Calculated properties

According to rVV10, Al2NP (P-3m1) (remark: without LO-TO splitting) has a highest zone-center phonon of 470 cm-1.
At the PBE+D3(BJ) level, hexagonal YAlO3 (P6_3/mmc) shows an electron effective mass of 0.40 m_e.
At the BLYP level, tetragonal BaTiO3 (P4mm) (under biaxial strain of +2% in the (110) plane, other dimensions fixed) (remark: doubtful: it relaxed to a cell whose proportions differ from the given one's by over 8%) shows a calculated band gap of 1.72 eV. As measured, unstrained BaTiO3 (P4mm) has a band gap of 3.3 eV.
At the GW (G0W0@PBE) level, BN (F-43m) (-1.6% biaxial strain in the (001) plane) shows a calculated band gap of 5.88 eV. As measured, unstrained BN (zincblende, F-43m) has a band gap of 6.4 eV (300 K).
According to optB88-vdW, W4Se5Te3 (Cm) (remark: doubtful: it includes the strain energy of another functional's geometry) has a formation energy of -0.28 eV/atom.
At the GFN1-xTB (tight binding) level, cubic GaP shows a Vickers hardness (empirical estimate) of 5.910 GPa, a longitudinal speed of sound in a polycrystal of 5.708 km/s, a transverse speed of sound in a polycrystal of 3.248 km/s and an elastic Debye temperature of 380.6 K. Experiment gives it a Knoop hardness of 950 kgf/mm² (25 g load, orientation-dependent), a longitudinal speed of sound of 6.33 km/s, a transverse speed of sound of 3.75 km/s and a Debye temperature of 445 K (zincblende).
According to vdW-DF-C09, tetragonal perovskite SrRuO3 (I4/mcm) has a magnetic moment of 0.30 μB/atom. When SrRuO3 (orthorhombic) is measured, the saturation moment per atom is 0.28 μB (low temperature).
At the PW91 level, SnGe (Pmma) shows a volume of 30.0 Å³/atom.
At the DFT-PBEsol level, Nowotny–Juza LiZnP (remark: doubtful: the result may have an error that comes from the set-up or the analysis) shows a Young's modulus (Hill average) of 123.0 GPa, an elastic constant C11 of 117.5 GPa, an elastic constant C12 of 19.56 GPa, a Poisson's ratio (Hill average) of 0.107, a longitudinal speed of sound in a polycrystal of 5.785 km/s and an elastic Debye temperature of 504.9 K.
At the DFT-PBEsol level, YScIr4 (F-43m) shows a density of states within about 0.2 eV of the Fermi level of 0.638 states/eV per atom.
At the hybrid DFT (HSE06) level, CrCl3 (R-3) (at the lattice parameters of CrBr3) shows a largest spin moment on one atom of 2.854 μB. When unstrained CrCl3 (hexagonal) is measured, the ordered moment is 2.7 μB (for Cr, neutron diffraction).
At the DFT-PBEsol level, Mg2Zn3O5 (Imm2) shows an electron effective mass of 0.24 m_e.
According to RPBE, Cu2InGaO4 (P-3m1) has a lowest optical phonon at the zone centre (negative if imaginary) of 33.60 cm⁻¹.
According to DFT-PBEsol, RuSi (F-43m) (remark: doubtful: it includes the strain energy of another functional's geometry) has an energy relative to the P213 structure of 1115 meV/atom.
According to DFT-PBEsol, YInGa2O6 (R32) has a volume of 10.9 Å³/atom.
At the PET-MAD-S 1.6 (machine-learned potential) level, a sheet of HfZrSe4 (+3% biaxial strain in its plane) (remark: without LO-TO splitting) shows a highest zone-center phonon of 227 cm-1.
According to TPSS, BaSrTi2O6 (Pm) (+0.8% biaxial strain in the (100) plane) has an electron effective mass of 0.62 m_e.
At the DFT-PBEsol level, bcc In shows a volume of 25.9 Å³/atom. Experiment gives In (I4/mmm) a volume of 26.02 Å³/atom (diffraction).
According to rigid-ion Morse (force field), MgZn3O4 (Amm2) (uniaxially strained by -3.6% along [010]) has a volume of 11.6 Å³/atom.
According to DFT-PBE, TiPt3Si3Ge (Pm) (-1% uniaxial strain along [010]) has a density of states within about 0.2 eV of the Fermi level of 0.566 states/eV per atom, an energy relative to the unstrained cell of 0.595 meV/atom and a uniaxial stress, positive in tension of -1.078 GPa.
At the DFT (r2SCAN) level, CdZn2O3 (Cm) shows a calculated smallest direct gap of 0.662 eV.
According to DFT (LDA), chalcopyrite LiInS2 (I-42d) has an electron effective mass of 0.28 m_e.
According to hybrid DFT (HSE06), BaSrHfPbO6 (P42/mmc) has a calculated band gap of 3.19 eV.
At the DFT (r2SCAN) level, Ge3SiO8 (C2/m) (-0.8% uniaxial strain along [001]) shows a longest distance from Ge to its first shell of neighbours of 1.910 Å and a mean transverse strain of 0.255 %.
At the SevenNet-0 (machine-learned potential) level, Fe3Co2Mn (P-3m1) shows a bulk modulus of 84 GPa.
At the DFT-PBE level, CsY2CAs (P4mm) (under biaxial strain of +1% in the (001) plane, other dimensions fixed) shows a mean distance to the nearest neighbour of 2.759 Å, a shortest distance from Cs to its first shell of neighbours of 3.467 Å and a longest distance from Cs to its first shell of neighbours of 3.467 Å.
At the DFT-PBE level, LaF3 (Pnma) shows a density of 5.555 g/cm³, a mean distance to the nearest neighbour of 2.461 Å, a lattice constant a of 6.993 Å, a lattice constant b of 7.360 Å, a lattice constant c of 4.551 Å and a mean distance from the La site to its 8 nearest neighbours of 2.479 Å. In experiments on LaF3 (hexagonal, P-3c1), the density is 5.94 g/cm³.
At the PBE+D3(BJ) level, GeSSe (P3m1) (remark: without LO-TO splitting) shows a highest zone-center phonon of 354 cm-1.
According to DFT-PBEsol, HfAuGa (P-6m2) has a density of states within about 0.2 eV of the Fermi level of 0.503 states/eV per atom.
At the MACE-MPA-0 (machine-learned potential) level, delafossite-type CuTaN2 (-2.4% (0001) biaxial strain) shows a volume of 12.3 Å³/atom. Experimentally, unstrained CuTaN2 (R-3m) has a volume of 12.38 Å³/atom (293 K, diffraction).
According to PET-OMat-S (machine-learned potential), CaNiGeH (P4/nmm) (under biaxial strain of +1% in the (100) plane, other dimensions fixed) has an energy relative to the unstrained cell of 1.156 meV/atom and a mean in-plane stress, positive in tension of 1.220 GPa.
At the PBE+D2 level, InGaSe2 (R3m) (at the lattice parameters of InGaS2) shows a calculated smallest direct gap of 0.938 eV.